formula & space group & case & functional & mean atomic volume [Å³/atom] & measured \\
\hline
ordered GaTe$_{0.25}$Se$_{0.75}$ & P6$_{3}$mc & +1.5% uniaxial strain along [1-100] & DFT-LDA & 25.3 & - \\
Mg$_{6}$Rh$_{2}$Pt & P$\bar{3}$m1 & -1% biaxial strain in the (0001) plane & DFT (PBEsol) & 16.3 & - \\
CoGaGe & Pnma & - & BEEF-vdW & 15.3 & - \\
Cs$_{2}$LiCrH$_{6}$ & P$\bar{3}$m1 & spins alternating (0001) planes & DFT (PBEsol) & 16.3 & - \\
CsIF$_{2}$ & P6$_{3}$/mmc & - & BEEF-vdW & 36.0 & - \\
NbRhCu$_{2}$Ni$_{2}$ & Imm2 & - & HISS & 12.2 & - \\
CsCl-type RhIn & Pm-3m & +3% biaxial strain in the (001) plane & DFT (PBEsol) & 16.6 & unstrained RhIn (Pm-3m): volume = 16.32 Å³/atom (diffraction) \\
trigonal Ti2SiCrC4 & P3m1 & - & HSE06 hybrid DFT & 11.8 & - \\